Crystal & Space group & Case & Theory & Remark & Result & measured \\
\hline
Mg$_7$CdO$_8$ & R$\bar{3}$m & - & r2SCAN & - & electron band mass 0.71 m_0 & - \\
Ba6Pt5O15 & R32 & - & HSE12s & doubtful: a missing or small moment may come from starting with too little spin, or none & computed direct band gap 1.443 eV & - \\
CaAgSn$_2$ & P4/nmm & - & PET-MAD-S 1.6 (machine-learned potential) & - & C$_{44}$ 5.13 GPa; isotropic Poisson ratio (VRH) 0.381; isotropic aggregate V$_P$ 3.023 km s⁻¹; v$_t$ (polycrystal) 1.324 km s⁻¹; elastic-constant Debye temperature T$_D$ 152.4 K & - \\
Ta5Sb & P2/m & - & r2SCAN & - & E$_{form}$ -0.1 eV per atom & - \\
LaIrGa$_2$ & Cmcm & - & PBEsol & - & elastic-constant Debye temperature T$_D$ 200.6 K & - \\
vanadium monoselenide & Cmcm & - & PBEsol & doubtful: the gap is so narrow that the bands may be inverted & hole effective mass m$_h$* harmonically averaged over directions 0.347 m_0 & - \\
SrCa$_3$Cu$_4$ & P3m1 & - & r²SCAN+rVV10 & - & mean density of states in a window of roughly ±0.2 eV centred on E$_F$ 0.516 states/eV per atom & - \\
NiZnAs & F-43m & - & r2SCAN & - & bulk modulus B$_0$ 115 GPa & - \\
TiVRh & P2/c & at 20 GPa & r2SCAN & - & average volume per atom 13 Å^3/atom & - \\
Ti5Mn3 & P4/mmm & - & PET-OMat-S (machine-learned potential) & - & Voigt–Reuss–Hill shear modulus 35.25 GPa; E$_{Hill}$ 97.34 GPa; C$_{11}$ 261.7 GPa; C$_{12}$ 85.05 GPa; C$_{13}$ 85.21 GPa; C$_{33}$ 198.7 GPa & - \\
Zr$_5$Te$_4$ & I4/m & - & PBEsol & - & computed energy gap 0.0 eV & - \\
Ag4Sn & C2/m & +1.2% biaxial strain in the (100) plane & optB88-vdW & - & computed energy gap 0.0 eV & - \\
Ba2Ca2SbBiS & I4mm & - & r2SCAN & - & electron band mass 0.24 m_0 & - \\
AlGaV2O8 & Cm & - & MACE-MPA-0 (machine-learned potential) & - & bulk modulus B$_0$ 134 GPa & - \\
NiAl$_2$Cu$_5$ & Pmmm & - & PET-OMat-S (machine-learned potential) & - & softest optical mode frequency at q = 0 (negative if unstable) 82.22 1/cm & - \\
MgZn$_5$S$_4$Se$_2$ & P3m1 & at 1 gigapascals & PBEsol & - & electron band mass 0.16 m_0 & - \\
LaScO2Se & Cmcm & +1.2% uniaxial strain along [100] & r2SCAN & - & energy difference ΔE with respect to the unstrained lattice 1.037 meV atom⁻¹; uniaxial stress (tension positive) 1.652 GPa & - \\
Li$_2$SrCrO$_4$ & I$\bar{4}$2m & - & LC-ωPBE & - & C$_{44}$ 39.87 GPa; largest local spin magnetic moment μ$_{spin}$ 1.626 μB; isotropic Poisson ratio (VRH) 0.289; isotropic aggregate V$_P$ 6.242 km s⁻¹; v$_t$ (polycrystal) 3.400 km s⁻¹; elastic-constant Debye temperature T$_D$ 497.6 K & - \\
K$_3$Mg$_2$F$_7$ & I4/mmm & - & r2SCAN & - & hole effective mass m$_h$* harmonically averaged over directions 3.521 m_0; median energy of optical transitions 19.09 eV & - \\
HfZr$_2$SiO$_8$ & Pmmn & - & r2SCAN & - & hole effective mass m$_h$* harmonically averaged over directions 2.241 m_0; median energy of optical transitions 9.382 eV & - \\
C$_{10}$H$_6$O$_6$ & C2/c & at 0.5 gigapascals & r²SCAN+D3(BJ) & doubtful: two programs disagree under rVV10 & unit-cell parameter a 12.76 Å; b 6.574 Å; unit-cell edge length c 10.02 Å; distance from hydrogen to the closest atom in its first coordination shell 1.011 Å; ΔV/V -3.342 % & C10H6O6 (C2/c): a = 13.226, b = 6.747, c = 10.358 Å (296 K, X-ray diffraction, on the paper's own axes) \\
V$_2$OF$_5$ & C2 & -3.6% biaxial strain in (001), no Poisson relaxation & PBEsol & doubtful: differences from other cells or methods may come from unequal k-meshes, smearings or other settings & largest local spin magnetic moment μ$_{spin}$ 1.090 μB & - \\
MgZn$_2$InGaO$_6$ & Pm & - & PBEsol & - & hole effective mass m$_h$* harmonically averaged over directions 0.857 m_0 & - \\
Mg$_5$TaO$_6$ & C2/m & - & PBEsol & doubtful: a missing or small moment may come from starting with too little spin, or none & E$_{form}$ -2.3 eV per atom & - \\
C12H8AgN5O3 & C2, No. 5 & at p = 4 GPa & r²SCAN+D3(BJ) & - & average volume per atom 9 Å^3/atom & C12H8AgN5O3 (C2) at ambient pressure: volume = 11.46 Å³/atom (293 K, diffraction) \\
tantalum phosphide & I4$_1$md & -2% strain applied along the [001] axis & PBEsol & - & average volume per atom 15 Å^3/atom & - \\
Si5Ge3C2 & Cm & at 6 GPa & r2SCAN & - & mean density of states in a window of roughly ±0.2 eV centred on E$_F$ 0.060 states/eV per atom & - \\
Ni$_7$Si & Fm$\bar{3}$m & uniaxial strain ∥ [111]: +2.4%, transverse dimensions constant & r2SCAN & - & mean density of states in a window of roughly ±0.2 eV centred on E$_F$ 0.900 states/eV per atom; spin polarisation near the Fermi level -59.77 %; largest local spin magnetic moment μ$_{spin}$ 0.809 μB & - \\
NbAu$_2$ & P6/mmm & biaxial ε$_∥$ = -1.5%, (11$\bar{2}$0) plane & PBEsol & - & computed energy gap 0.0 eV & - \\
Ba$_4$SnGeBi$_4$ & Cm & - & r²SCAN+D3(BJ) & doubtful: it includes the strain energy of another functional's geometry & E$_{form}$ -0.8 eV per atom & - \\
Cu2CdSnTe4 & I-42m & -1.2% biaxial strain in the (110) plane & PBEsol & - & average volume per atom 29 Å^3/atom & - \\
Fe$_4$Co$_4$PtNi & Amm2 & at 5 gigapascals & PBEsol & doubtful & mean density of states in a window of roughly ±0.2 eV centred on E$_F$ 1.145 states/eV per atom; spin polarisation near the Fermi level -25.19 % & - \\